DFT results

formula & space group & system & theory & remark & result & lab value \\
\hline
WMoO₆ & Fm3̄m & - & PW91 & without LO-TO splitting & highest phonon wavenumber at q = 0 (without LO–TO splitting) 1022 cm-1 & - \\
CaVAsO₆ & Cm & -0.5% (001) biaxial strain & r2SCAN meta-GGA & doubtful & direction-averaged hole mass mh (harmonic mean) 6.226 m₀ & - \\
anti-CdCl2-type cesium oxide & R3̄m & biaxially strained by -2.25% in the (0001) plane, cell otherwise fixed & PET-MAD-S 1.6 (machine-learned potential) & doubtful: it relaxed to a cell whose proportions differ from the given one's by over 8%; without LO-TO splitting & highest phonon wavenumber at q = 0 (without LO–TO splitting) 276 cm-1 & - \\
NbTiN₂ & P4/mmm & - & r2SCAN meta-GGA & - & electronic DOS in a window of about ±0.2 eV centered on the Fermi energy 0.435 states/eV per atom; avg. Fermi velocity vF 8.366 10⁵ m/s & - \\
Sb₂Se₂Te & R3m & - & PET-MAD-S 1.6+D3(BJ) (machine-learned potential) & - & mean atomic volume 29 Å3/atom & volume = 28.79 Å³/atom (diffraction) \\
In2Ga2AlN5 & C2221 & -0.5% uniaxial strain along [010] & GFN1-xTB (tight binding) & - & strain energy Es 0.081 meV/atom; uniaxial stress (tension positive) -0.371 GPa & - \\
Hf₂ZrTiSe₈ & I4̄ & - & PBE+U & - & direction-averaged hole mass mh (harmonic mean) 0.409 m₀ & - \\
Ce2ZrO6 & I4/mmm & - & DFT (PBE) & - & theoretical density 6.761 g cm⁻³; mean NN distance 2.299 Å; a-axis length 3.775 Å; cell parameter along the c axis 16.11 Å; minimum distance from Zr to any other atom 2.265 Å & - \\
Sr₂HfZrO₆ & P4/mmm & - & MACE-MPA-0 (machine-learned potential) & - & Voigt–Reuss–Hill shear modulus 93.39 GPa; Young's modulus (Voigt–Reuss–Hill average) 234.5 GPa; elastic constant C11 324.2 GPa; elastic constant C12 77.34 GPa; elastic constant C13 77.39 GPa; elastic constant C33 324.3 GPa & - \\
Co₃PtSi₄ & R3 & - & GFN1-xTB (tight binding) & without LO-TO splitting & highest phonon wavenumber at q = 0 (without LO–TO splitting) 391 cm-1 & - \\
HfZrCSe & R3m & -1.2% (0001) biaxial strain & WC & doubtful & avg. Fermi velocity vF 5.429 10⁵ m/s & - \\
Nd₂Cr₁₂AsP₆ & Pm & - & DFT (PBE) & - & mean atomic volume 14 Å3/atom & - \\
potassium sulfide & P6₃/mmc & - & DFT-LDA & - & a-axis length 5.125 Å; cell parameter along the c axis 6.781 Å; theoretical density 2.373 g cm⁻³; mean NN distance 3.103 Å & K2S (C1 (antifluorite), Fm-3m): density = 1.805 g/cm³ \\
LaInSc₂O₆ & R32 & - & MACE-MPA-0 (machine-learned potential) & - & formation enthalpy -3.1 eV atom⁻¹ & - \\
LaYTa2O8 & C2 & +0.75% biaxial strain in the (001) plane & DFT (PBE) & - & a-axis length 7.219 Å; cell parameter along the b axis 11.41 Å; cell parameter along the c axis 5.157 Å; theoretical density 7.399 g cm⁻³; mean NN distance 1.982 Å; shortest bond length from O to its first coordination sphere 1.868 Å & - \\
Si₂P₂O & Cmc2₁ & - & SevenNet-0+D3(BJ) (machine-learned potential) & - & formation enthalpy -0.7 eV atom⁻¹ & - \\
NaLaAl2Ge2 & Pmm2 & - & DFT (PBEsol) & - & mean atomic volume 23 Å3/atom & - \\
Zr₃Co₃Ge₂Si & P6̄ & - & SevenNet-0 (machine-learned potential) & - & bulk modulus 155 GPa & - \\
PbAl2ZrO6 & R32 & - & B3LYP & - & computed Eg 3.7 eV & - \\
Hf₃ZrO₈ & P4̄2m & uniaxial strain ε = -2% along [001] & DFT (PBEsol) & doubtful: two programs disagree under PBEsol & electron effective mass 0.79 m₀ & - \\
Zn₂SeTe & R3m & - & Stillinger-Weber (force field) & - & Voigt–Reuss–Hill shear modulus 32.72 GPa; Young's modulus (Voigt–Reuss–Hill average) 86.14 GPa; elastic constant C11 133.8 GPa; elastic constant C12 61.88 GPa; elastic constant C13 49.17 GPa; elastic constant C33 118.8 GPa & - \\
Cr2Sb2Ga2O9 & Pbam & - & PBE+U & - & formation enthalpy -2.1 eV atom⁻¹ & - \\
zinc blende cadmium selenide & F4̄3m & - & SevenNet-l3i5 (machine-learned potential) & - & mean atomic volume 30 Å3/atom & CdSe (P63mc): volume = 28.05 Å³/atom (diffraction) \\
SnSi₃CGe₃ & Pm & +1% (001) biaxial strain & r2SCAN meta-GGA & - & electronic DOS in a window of about ±0.2 eV centered on the Fermi energy 0.115 states/eV per atom; strain energy Es 2.047 meV/atom; mean biaxial stress (tension positive) 1.711 GPa & - \\
cubic perovskite strontium stannate & - & +2% [001] uniaxial strain, lateral dimensions fixed & DFT (PBEsol) & - & mean electronic dielectric constant ε∞ 4.692; zero-frequency electronic refractive index (directional average) 2.166 & - \\
zinc blende SiGe & - & +2.4% (110) biaxial strain & PBE+rVV10L & without LO-TO splitting & highest phonon wavenumber at q = 0 (without LO–TO splitting) 392 cm-1 & Si0.5Ge0.5 (diamond-type random alloy, Fd-3m): highest zone-centre phonon = 490 cm⁻¹ (film, 300 K, Raman scattering) \\
Co₇Cu & C2/m & - & MACE-MPA-0 (machine-learned potential) & - & mean atomic volume 11 Å3/atom & - \\
SnGe3S4 & Pm & -1% uniaxial strain along [100] & PET-OMAD-S (machine-learned potential) & - & strain energy Es 0.224 meV/atom; uniaxial stress (tension positive) -0.330 GPa & - \\
ScBiO₂Se & I4mm & - & DFT (PBEsol) & - & mean atomic volume 16 Å3/atom & - \\
WMoRu₆ & P6̄m2 & +1% (0001) biaxial strain & DFT (PBEsol) & - & ε⊥ (normal to the (0001) plane) -0.613 % & - \\
InLiO & P4/mmm & - & DFT (PBEsol) & - & mean atomic volume 13 Å3/atom & - \\
ScGeSbTe₄ & R3m & -2% (0001) biaxial strain & rVV10 & - & computed Eg 0.0 eV & - \\